formula & space group & lab value & theory & result \\
\hline
Hf2TaCo2 & Immm & - & DFT (r2SCAN) & mean Bader charge (Hf) 1.42 e; mean Bader charge (Ta) 0.22 e; mean Bader charge (Co) -1.53 e \\
GeInIr₂Mg₄ & P6̄m2, No. 187 & - & DFT (r2SCAN) & absorption of a small sphere in water (400 to 700 nm) 21 μm²/μm³; absorption of a small sphere in water (700 to 1350 nm) 7.3 μm²/μm³ \\
YNi2RuGa4 & R-3m & - & DFT (r2SCAN) & absorption of a small sphere in water (400 to 700 nm) 17 μm²/μm³; absorption of a small sphere in water (700 to 1350 nm) 5.3 μm²/μm³ \\
Br₁₂CdSn₅ & C2/m, No. 12 & - & r2SCAN+rVV10 & energy of formation -0.82 eV/atom \\
FePtRhTi & I4̄m2, No. 119 & - & DFT (r2SCAN) & computed band gap with spin-orbit coupling 0.00 eV \\
Ag₂Ga₅ & R3̄m, No. 166 & - & DFT (r2SCAN) & absorption of a small sphere in water (400 to 700 nm) 4.6 μm²/μm³; absorption of a small sphere in water (700 to 1350 nm) 1.1 μm²/μm³ \\
Ni₅SbSc & P4/mmm, No. 123 & - & DFT (r2SCAN) & mean Bader basin volume (Sc) 9.3 Å³; mean Bader basin volume (Ni) 13.5 Å³; mean Bader basin volume (Sb) 19.9 Å³ \\
N₆TaTi₂Zr₃ & C2/m, No. 12 & - & DFT (r2SCAN) & permittivity at 633 nm (ε1) -15; permittivity at 633 nm (ε2) 4.1 \\
ErMo(CN)₈·4H₂O & P4/nmm, No. 129 & - & r2SCAN+rVV10 shifted to the HSE06 gap & refractive index at 589 nm (across c) 1.77; refractive index at 589 nm (along c) 1.73 \\
Cl₉NW₂ & P2₁/c, No. 14 & - & r2SCAN+rVV10 & cohesive energy with spin-orbit coupling 3.75 eV/atom \\
NSbSr₂Zn & P2₁/m, No. 11 & - & r2SCAN+rVV10 & bulk over shear modulus 1.55; longitudinal sound speed 4.36 km/s; transverse sound speed 2.57 km/s; mean sound speed 2.84 km/s; Debye temperature 291 K; minimum lattice thermal conductivity 0.62 W/(m K) \\
MnO₆Se₂ & P2₁/c, No. 14 & - & r2SCAN+U & electron mass (at 11° from c) 1.2 m_e; electron mass (along b) 1.5 m_e; electron mass (at 11° from the normal to the bc plane) 1.6 m_e \\
Co(OH)F & R3m & - & r2SCAN+U+rVV10 & nearest neighbours (O–H) 0.98 Å; nearest neighbours (H–F) 1.70 Å; nearest neighbours (Co–O) 2.03 Å \\
Cu₃SrZn & Imma, No. 74 & - & DFT (r2SCAN) & width of hyperbolic range 0.00 eV; mean interband ε2 from 800 to 2500 nm 38 \\
alpha-CrF₄ & P4₂/mnm, No. 136 & formation enthalpy -1203 kJ/mol, or -2.493 eV per atom (give or take 0.027, at 298 K, from gas-phase and heterogeneous equilibria) & r2SCAN+U+rVV10 & energy of formation -2.59 eV/atom \\
CsNa₂O₄Tc & I4̄2m, No. 121 & - & DFT (r2SCAN) & mean spins with what they induce (Tc) 2 μB \\
ordered CsYSe₀.₅S₁.₅ & P3m1, No. 156 & - & r2SCAN+rVV10 & nearest neighbours (Y–S) 2.77 Å; nearest neighbours (Y–Se) 2.86 Å; nearest neighbours (Cs–S) 3.46 Å \\
Al₃CoNb₃Si₂ & P6̄2m, No. 189 & - & DFT (r2SCAN) & width of hyperbolic range 0.00 eV; mean interband ε2 from 800 to 2500 nm 39 \\
AsSiZr & Pnma, No. 62 & - & DFT (r2SCAN) & states at the Fermi level per eV per atom of its element (Zr 4d) 0.66; states at the Fermi level per eV per atom of its element (Si 3p) 0.29; states at the Fermi level per eV per atom of its element (As 4s) 0.023; states at the Fermi level per eV per atom of its element (As 4p) 0.28 \\
GaNi₃Zr₂ & P6₃/mmc, No. 194 & - & DFT (r2SCAN) & resistivity times mean free path along worst axis 15.9 ×10⁻¹⁶ Ω m² \\
Ag₂Ba₇Rh₂ & P1̄, No. 2 & - & DFT (r2SCAN) & electrons per atom (filled shells, Ba 5p) 6.0; band centre from the Fermi level (filled shells, Ba 5p) -14.15 eV; electrons per atom (filled shells, Rh 4d) 9.1; band centre from the Fermi level (filled shells, Rh 4d) -1.74 eV; electrons per atom (filled shells, Ag 4d) 9.9; band centre from the Fermi level (filled shells, Ag 4d) -4.68 eV \\
Ca₂O₆ScW & C2/m, No. 12 & - & r2SCAN+U & elastic constant (C44) 75.2 GPa; elastic constant (C55) 109 GPa; elastic constant (C66) 71.5 GPa; elastic constant (C15) -2.1 GPa; elastic constant (C25) -24.9 GPa; elastic constant (C35) -13.7 GPa \\
YSnF7 & P21/c & - & DFT (r2SCAN) & elastic constant (C46) -21.9 GPa \\
CaF₆NaPu & P3, No. 143 & - & r2SCAN+U & net moment 0.00 μB/atom \\